First-principles data

Ni<sub>2</sub>GeSi in P2<sub>1</sub>/m, monoclinic, (100) biaxial strain, ε = -0.8% by GGA-PBEsol => volume 12.4 Å³/atom
tetragonal SrTiO3 in I4/mcm, +0.75% biaxial strain in the (001) plane by rigid-ion Morse (force field) (remark: doubtful) => volume 12.2 Å³/atom; vs observed: unstrained SrTiO3 (I4/mcm): volume 11.84 Å³/atom (diffraction)
HgMg<sub>2</sub>SeTe<sub>2</sub> in P3m1, trigonal, (0001) biaxial strain, ε = +1.2% by PET-OMAD-S+D3(BJ) (machine-learned potential) => volume 30.4 Å³/atom
B<sub>2</sub>Te<sub>5</sub> in I4/m, tetragonal by PET-OMat-S (machine-learned potential) => volume 28.7 Å³/atom
cubic cadmium telluride in F-43m, cubic, (111) biaxial strain, ε = +3% by GGA-PBE => volume 37.6 Å³/atom; vs observed: unstrained CdTe (F-43m): volume 34.01 Å³/atom (diffraction)
SnSiO<sub>4</sub> in C2, monoclinic, uniaxially strained by +1% along [001] by GGA-PBE => volume 17.7 Å³/atom
Gd<sub>2</sub>PtCd<sub>2</sub>In<sub>6</sub> in P4/mmm, tetragonal by PBE+U => volume 24.3 Å³/atom
Sn<sub>2</sub>Si<sub>3</sub>C<sub>5</sub> in Cm, monoclinic by PET-OMat-S (machine-learned potential) => volume 12.6 Å³/atom
BaSnHf<sub>2</sub>O<sub>6</sub> in P4/mmm, tetragonal by MACE-MPA-0 (machine-learned potential) => volume 14.6 Å³/atom
γ-germanium(IV) nitride by GGA-PBEsol => volume 10.0 Å³/atom
W<sub>2</sub>MoCrN<sub>4</sub> in P-3m1, trigonal, uniaxially strained by -3% along [0001] by GGA-PBEsol (remark: doubtful) => volume 9.3 Å³/atom
CaF2-type nickel disilicide, uniaxially strained by -2% along [001] by r²SCAN => volume 13.0 Å³/atom; vs observed: unstrained NiSi2 (Fm-3m): volume 13.17 Å³/atom (diffraction)
GeSn<sub>9</sub> in R3m, rhombohedral by LDA => volume 32.7 Å³/atom
KTiHf<sub>2</sub>O<sub>6</sub> in Fm-3m, cubic by MACE-MPA-0 (machine-learned potential) => volume 13.8 Å³/atom
HfGeO<sub>4</sub> (hafnium germanate) in P2<sub>1</sub>2<sub>1</sub>2, orthorhombic by GGA-PBEsol => volume 10.6 Å³/atom; vs observed: HfGeO4 (I41/a): volume 10.34 Å³/atom (diffraction)
TiZr2NbSi4 in Pmmm by PET-OMAD-S (machine-learned potential) => volume 16.2 Å³/atom
Ta3W3N4 in P4mm, -1% uniaxial strain along [110] by GGA-PBEsol => volume 11.4 Å³/atom
Ga<sub>2</sub>NP in P-3m1, trigonal by rev-vdW-DF2 => volume 13.3 Å³/atom
ZrTiSe<sub>4</sub> in P-4m2, tetragonal by MACE-MPA-0 (machine-learned potential) => volume 22.7 Å³/atom; vs observed: ZrTiSe4 (P2/m): volume 23.13 Å³/atom (diffraction)
WIr<sub>3</sub>O<sub>8</sub> in R-3, rhombohedral by PET-OMAD-S (machine-learned potential) => volume 9.7 Å³/atom
SrNi2Ge2 in I4/mmm by optB88-vdW => volume 18.2 Å³/atom
Pd<sub>3</sub>Al in Pm-3m, cubic by GGA-PBEsol => volume 14.3 Å³/atom
CdZnGa4O8 in F-43m, at 20 GPa by GGA-PBEsol => volume 10.0 Å³/atom
CdIn in R-3m, rhombohedral by rev-vdW-DF2 => volume 24.5 Å³/atom